First-principles data

titanium tantalum carbide (TiTa2C2) (Immm)
functional: r2SCAN
cell parameter a: 3.131 Å
b lattice parameter: 4.362 Å
lattice parameter c: 9.313 Å
density: 11.33 g/cc
mean nearest-neighbour distance: 2.154 Å
average distance d_avg from Ta to the 4 nearest atoms: 2.166 Å

Ru3Ni (P-6m2)
functional: r2SCAN
cell parameter a: 2.677 Å
lattice parameter c: 8.308 Å
density: 11.65 g/cc
mean nearest-neighbour distance: 2.579 Å

yttrium aluminum oxide (YAlO3) (R-3c), -1.2% biaxial strain in the (0001) plane
functional: HSE06
cell parameter a: 5.190 Å
lattice parameter c: 12.70 Å
density: 5.514 g/cc
mean nearest-neighbour distance: 1.941 Å
minimum distance from Al to its nearest neighbors: 1.872 Å
distance from aluminum to the furthest atom in its first coordination sphere: 1.872 Å
expt.: YAlO3 (orthorhombic, Pnma): density 5.35 g/cm³ (single crystal, undoped)

calcium lead fluoride (CaPbF6) (Fm-3m), at 4 GPa
functional: r2SCAN
cell parameter a: 8.452 Å
density: 3.975 g/cc
mean nearest-neighbour distance: 2.061 Å
minimum distance from F to its nearest neighbors: 2.044 Å
distance from fluorine to the furthest atom in its first coordination sphere: 2.182 Å
relative volume change: -5.804 %
expt.: CaPbF6 (Fm-3m) at ambient pressure: a = 8.476 Å (diffraction)

Y2CN2O2 (P-3m1)
functional: r2SCAN
cell parameter a: 3.708 Å
lattice parameter c: 8.180 Å
density: 4.260 g/cc
mean nearest-neighbour distance: 1.797 Å
minimum distance from Y to its nearest neighbors: 2.225 Å
distance from yttrium to the furthest atom in its first coordination sphere: 2.564 Å

intermetallic Sc2ZrTiAg8 (I4/mmm)
functional: r2SCAN
cell parameter a: 4.958 Å
lattice parameter c: 17.82 Å
density: 8.279 g/cc
mean nearest-neighbour distance: 2.875 Å

rubidium lithium tin chloride (RbLiSnCl6) (P312), -0.8% biaxial strain in the (0001) plane
functional: HSE06
cell parameter a: 6.534 Å
lattice parameter c: 7.411 Å
density: 2.568 g/cc
mean nearest-neighbour distance: 2.558 Å
minimum distance from Sn to its nearest neighbors: 2.446 Å
distance from tin to the furthest atom in its first coordination sphere: 2.446 Å

NaBaAgSnS4 (I-4), at 2 GPa
functional: r2SCAN
cell parameter a: 7.050 Å
lattice parameter c: 7.938 Å
density: 4.336 g/cc
mean nearest-neighbour distance: 2.561 Å
minimum distance from Ba to its nearest neighbors: 3.283 Å
distance from barium to the furthest atom in its first coordination sphere: 3.302 Å

Al2BAs3 (P3m1), -0.5% uniaxial strain along [0001]
functional: r2SCAN
cell parameter a: 3.818 Å
lattice parameter c: 9.433 Å
density: 4.038 g/cc
mean nearest-neighbour distance: 2.267 Å
minimum distance from B to its nearest neighbors: 2.073 Å
distance from boron to the furthest atom in its first coordination sphere: 2.298 Å

lithium lutetium scandium telluride (Li3Lu2ScTe6) (P-31m)
functional: r2SCAN
cell parameter a: 7.300 Å
lattice parameter c: 7.069 Å
density: 6.013 g/cc
mean nearest-neighbour distance: 2.985 Å

intermetallic Y2RuNi (P4/mmm)
functional: r2SCAN
cell parameter a: 3.401 Å
lattice parameter c: 6.694 Å
density: 7.239 g/cc
mean nearest-neighbour distance: 2.927 Å
average distance d_avg from Ru to the 8 nearest atoms: 2.925 Å

intermetallic RhPtNiAl3 (P3m1), -4.5% biaxial strain in the (0001) plane
functional: r2SCAN
cell parameter a: 4.014 Å
lattice parameter c: 5.417 Å
density: 9.616 g/cc
mean nearest-neighbour distance: 2.470 Å
minimum distance from Rh to its nearest neighbors: 2.478 Å
distance from rhodium to the furthest atom in its first coordination sphere: 2.961 Å

SrInClBr2 (P21/m)
functional: r2SCAN
cell parameter a: 7.722 Å
b lattice parameter: 4.713 Å
lattice parameter c: 9.490 Å
density: 3.826 g/cc
mean nearest-neighbour distance: 3.047 Å
angle between the a and c axes of the conventional cell: 92.05 degrees

Sc4Ir (P-1)
functional: r2SCAN
cell parameter a: 3.330 Å
b lattice parameter: 5.940 Å
lattice parameter c: 5.941 Å
density: 5.705 g/cc
mean nearest-neighbour distance: 2.766 Å
average distance d_avg from Ir to the 8 nearest atoms: 2.766 Å

magnesium zinc oxide (MgZnO2) (P3m1), +2% biaxial strain in the (0001) plane
functional: r2SCAN
cell parameter a: 3.325 Å
lattice parameter c: 10.02 Å
density: 4.214 g/cc
mean nearest-neighbour distance: 1.985 Å
minimum distance from O to its nearest neighbors: 1.977 Å
distance from oxygen to the furthest atom in its first coordination sphere: 2.010 Å

ThOHCl (R-3m)
functional: r²SCAN+D3(BJ)
cell parameter a: 3.915 Å
lattice parameter c: 30.32 Å
density: 7.041 g/cc
mean nearest-neighbour distance: 2.438 Å

In4TeSe2S (Pm)
functional: r²SCAN+D3(BJ)
cell parameter a: 7.003 Å
b lattice parameter: 4.063 Å
lattice parameter c: 8.948 Å
density: 5.253 g/cc
mean nearest-neighbour distance: 2.626 Å
angle between the a and c axes of the conventional cell: 105.3 degrees

titanium niobium antimonide (Ti2NbSb) (Ama2)
functional: r2SCAN
cell parameter a: 5.235 Å
b lattice parameter: 7.315 Å
lattice parameter c: 7.463 Å
density: 7.214 g/cc
mean nearest-neighbour distance: 2.680 Å

SrCa3Zn2 (P4/mmm)
functional: r2SCAN
cell parameter a: 3.755 Å
lattice parameter c: 13.62 Å
density: 2.927 g/cc
mean nearest-neighbour distance: 3.281 Å

strontium hafnium vanadium oxide (SrHfV2O8) (P-3m1)
functional: HSE06
cell parameter a: 5.600 Å
lattice parameter c: 6.906 Å
density: 4.392 g/cc
mean nearest-neighbour distance: 1.794 Å

B2AsSb (P-4m2)
functional: r2SCAN
cell parameter a: 3.549 Å
lattice parameter c: 5.044 Å
density: 5.706 g/cc
mean nearest-neighbour distance: 2.149 Å

barium lanthanum niobium oxide (Ba2LaNbO6) (C2/m)
functional: HSE06
cell parameter a: 10.50 Å
b lattice parameter: 6.080 Å
lattice parameter c: 6.144 Å
density: 6.235 g/cc
mean nearest-neighbour distance: 2.173 Å
angle between the a and c axes of the conventional cell: 125.1 degrees

potassium copper bismuth chloride (KCu2BiCl6) (R-3)
functional: r2SCAN
cell parameter a: 6.889 Å
lattice parameter c: 21.10 Å
density: 3.377 g/cc
mean nearest-neighbour distance: 2.362 Å
average distance d_avg from Cu to the 3 nearest atoms: 2.221 Å

indium gallium aluminum nitride (InGaAl2N4) (R-3m), at 5 GPa
functional: r2SCAN
cell parameter a: 2.979 Å
lattice parameter c: 29.47 Å
density: 6.479 g/cc
mean nearest-neighbour distance: 2.081 Å
minimum distance from Al to its nearest neighbors: 2.040 Å
distance from aluminum to the furthest atom in its first coordination sphere: 2.058 Å

SrHSCl (P63mc)
functional: r2SCAN
cell parameter a: 4.565 Å
lattice parameter c: 11.93 Å
density: 2.409 g/cc
mean nearest-neighbour distance: 2.155 Å

C54 TiSi2 (Fddd), -3.6% biaxial strain in the (001) plane
functional: r2SCAN
cell parameter a: 4.605 Å
b lattice parameter: 7.930 Å
lattice parameter c: 8.604 Å
density: 4.400 g/cc
mean nearest-neighbour distance: 2.519 Å
minimum distance from Ti to its nearest neighbors: 2.537 Å
expt.: TiSi2 (Fddd): a = 4.8, b = 8.268, c = 8.552 Å (diffraction, on the paper's own axes); unstrained TiSi2 (orthorhombic, Fddd): density 4150 kg/m³

bismuth tungsten oxide (Bi2WO6) (Aea2)
functional: r2SCAN
cell parameter a: 5.496 Å
b lattice parameter: 16.56 Å
lattice parameter c: 5.518 Å
density: 9.228 g/cc
mean nearest-neighbour distance: 1.980 Å
distance from tungsten to the furthest atom in its first coordination sphere: 1.869 Å
expt.: Bi2WO6 (Aea2): a = 5.461 Å (nanostructure, powder XRD, on the paper's own axes); Bi2WO6 (Pca21): density 9.5 g/cm³

intermetallic ZrCoNiZn (F-43m)
functional: r2SCAN
cell parameter a: 6.018 Å
density: 8.359 g/cc
mean nearest-neighbour distance: 2.606 Å

AlBAs2 (P-4m2)
functional: HSE06
cell parameter a: 3.652 Å
lattice parameter c: 10.77 Å
density: 4.340 g/cc
mean nearest-neighbour distance: 2.241 Å
minimum distance from B to its nearest neighbors: 2.154 Å
distance from boron to the furthest atom in its first coordination sphere: 2.155 Å

NbMoSSe3 (P3m1)
functional: r²SCAN+D3(BJ)
cell parameter a: 3.344 Å
lattice parameter c: 12.75 Å
density: 6.160 g/cc
mean nearest-neighbour distance: 2.522 Å

La2HfO5 (Cmcm)
functional: r2SCAN
cell parameter a: 4.194 Å
b lattice parameter: 12.03 Å
lattice parameter c: 11.14 Å
density: 6.338 g/cc
mean nearest-neighbour distance: 2.158 Å

RbInO2 (R-3m), +3% uniaxial strain along [0001]
functional: r2SCAN
cell parameter a: 3.336 Å
lattice parameter c: 19.80 Å
density: 6.063 g/cc
mean nearest-neighbour distance: 2.404 Å
minimum distance from Rb to its nearest neighbors: 2.889 Å
distance from rubidium to the furthest atom in its first coordination sphere: 2.889 Å